{"compound": "bcc Fe", "space_group": "Im3̄m", "method": "r2SCAN0", "unit cell dimension a [Å]": 2.904, "measured": "a = 2.86 Å (α, bcc, 293 K)"}
{"compound": "hcp Hf", "space_group": "P63/mmc", "method": "revPBE", "unit cell dimension a [Å]": 3.225, "lattice parameter c [Å]": 5.101, "measured": "a = 3.19 Å (experimental value quoted from Kittel and Donohue)"}
{"compound": "beta-K₂SO₄", "method": "rVV10", "unit cell dimension a [Å]": 7.447, "b [Å]": 5.738, "lattice parameter c [Å]": 10.038, "measured": "a = 7.478, b = 5.77, c = 10.071 Å (296 K, diffraction, on the paper's own axes)"}
{"compound": "YAl2", "space_group": "Fd-3m", "method": "BEEF-vdW", "unit cell dimension a [Å]": 7.862, "measured": "a = 7.853 Å (C15)"}
{"compound": "AuI", "space_group": "P4₂/ncm", "method": "vdW-DF3-opt2", "unit cell dimension a [Å]": 4.258, "lattice parameter c [Å]": 13.999, "measured": "a = 4.355, c = 13.709 Å (295 K, synchrotron powder XRD)"}
{"compound": "Ba9SrTi10O30", "space_group": "P4", "method": "B3LYP", "unit cell dimension a [Å]": 8.837, "lattice parameter c [Å]": 8.655}
{"compound": "LiBaB9O15", "space_group": "R-3c", "method": "PBEsol", "unit cell dimension a [Å]": 10.995, "lattice parameter c [Å]": 17.183, "measured": "a = 10.964, c = 17.033 Å (293 K, diffraction)"}
{"compound": "cubic NaClO₃", "method": "r²SCAN", "unit cell dimension a [Å]": 6.526, "measured": "a = 6.576 Å (295 K)"}
{"compound": "LiAlO2", "space_group": "P41212", "method": "B3LYP", "unit cell dimension a [Å]": 5.201, "lattice parameter c [Å]": 6.243, "measured": "a = 5.169, c = 6.268 Å"}
{"compound": "LuAg2", "space_group": "I4/mmm", "method": "vdW-DF2", "unit cell dimension a [Å]": 3.800, "lattice parameter c [Å]": 9.389, "measured": "a = 3.628, c = 9.113 Å (MoSi2 type)"}
{"compound": "Heusler Mn₂VGa", "method": "HSEsol", "unit cell dimension a [Å]": 6.133, "measured": "a = 5.895 Å (polycrystal, 295 K, neutron diffraction)"}
{"compound": "KF", "space_group": "Fm-3m", "method": "HSEsol", "unit cell dimension a [Å]": 5.284, "measured": "a = 5.3 Å (fcc, 0 K, extrapolated from room temperature to static limit, zero-point motion removed)"}